Computed values

Calculations on BeLiAs in P4/nmm (+2% uniaxial strain along [100]) with LDA (remark: without LO-TO splitting) yield a highest phonon wavenumber at q = 0 (without LO–TO splitting) of 564 1/cm.
With PET-MAD-S 1.6 (machine-learned potential), we obtain for Ru11W in R32 a mean atomic volume of 13.7 A^3/atom.
With PET-OMat-S (machine-learned potential), we obtain for ordered Ge0.25Si0.75O2 in P2/m (+2% biaxial strain in the (001) plane) an E_strained − E_unstrained of 10.76 meV per atom and a half-trace of the in-plane stress tensor (compression negative) of 10.04 GPa.
Calculations on OsMnAgO4 in P4_122 with PBE+U yield a largest local spin magnetic moment μ_spin of 4.510 μ_B.
Calculations on rock-salt BaO in Fm-3m with revTPSS yield a hole conductivity effective mass (directional harmonic mean) of 1.045 mₑ.
With HSE06@PBE, we obtain for CdSnO2 in P2_1/m a calculated minimum direct energy gap of 1.571 eV.
Calculations on GaCu2ScO4 in P312 with MACE-MPA-0 (machine-learned potential) yield a mean atomic volume of 12.3 A^3/atom.
With RPBE, we obtain for Pt3Pd3GeSi2 in P-6 (on the lattice of Pd3Ni3GeSi2) an average DOS within approximately ±0.2 eV of the Fermi level of 0.161 states/eV per atom.
Calculations on YRbTe2 in P6_3/mmc with PBEsol yield a mean atomic volume of 35.9 A^3/atom.
With PBE+U, we obtain for PbEuMg in Pnma a magnetic moment of 0.00 μ_B/atom.
Calculations on Sn2Ge3SiN8 in Cm (+1.5% biaxial strain in the (001) plane, other dimensions held) with PBEsol yield a lowest ω_opt(Γ) (< 0 if imaginary) of 120.8 1/cm.
With LDA, we obtain for FeMnGe2 in P2_1 (+1.6% uniaxial strain along [100]) a magnetic moment of 0.75 μ_B/atom.
Calculations on LuAP in R3m with SevenNet-0 (machine-learned potential) yield a B0 of 184 GPa.
Calculations on Cu3AuO2 in R-3m with PBEsol yield a B0 of 126 GPa.
Calculations on VTa3O8 in Immm (at 20 GPa) with AM05 yield an average DOS within approximately ±0.4 eV of the Fermi level of 0.393 states/eV per atom, a spin polarization P close to the Fermi level of 20.70 % and a largest local spin magnetic moment μ_spin of 1.724 μ_B.
With r2SCAN, we obtain for TiGeO4 in Cmmm a mean atomic volume of 9.9 A^3/atom.
Calculations on ordered Zr0.5Ti4.5Ge3 in Amm2 (-0.8% biaxial strain in the (010) plane) with PBE yield an average DOS within approximately ±0.4 eV of the Fermi level of 0.734 states/eV per atom, an E_strained − E_unstrained of 1.695 meV per atom and a half-trace of the in-plane stress tensor (compression negative) of -2.064 GPa.
Calculations on hexagonal lanthanum oxide in P-3m1 with WC yield a mean atomic volume of 16.0 A^3/atom. Experiment gives La2O3 (Ia-3) a volume of 18.62 Å³/atom (diffraction).
With PBEsol0, we obtain for Ga2InScO6 in R3 a calculated energy band gap of 5.16 eV.
With PBEsol, we obtain for W3Ta in Pm-3n (+1% biaxial strain in the (110) plane) an average DOS within approximately ±0.2 eV of the Fermi level of 0.668 states/eV per atom, an E_strained − E_unstrained of 3.997 meV per atom and a half-trace of the in-plane stress tensor (compression negative) of 3.977 GPa.
Calculations on Sn4Si4C5Ge3 in P3m1 with rev-vdW-DF2 yield a mean atomic volume of 17.3 A^3/atom.
With PBE, we obtain for hawleyite (cadmium sulfide) (+1% biaxial strain in the (001) plane) (remark: without LO-TO splitting) a highest phonon wavenumber at q = 0 (without LO–TO splitting) of 215 1/cm. In experiments on CdS (F-43m), the highest zone-centre phonon is 246 cm⁻¹ (film, 4.1 nm, 100 K, in situ resonant Raman).
Calculations on Ag8SnSe6 in Pmn21 with PET-OMAD-S (machine-learned potential) yield a mean atomic volume of 22.0 A^3/atom. Measurements on it find a volume of 22.80 Å³/atom (diffraction).
With CHGNet 0.3.0 (machine-learned potential), we obtain for ordered Ta0.125Nb0.875N in Pmm2 (+1.5% uniaxial strain along [010]) a mean atomic volume of 10.9 A^3/atom.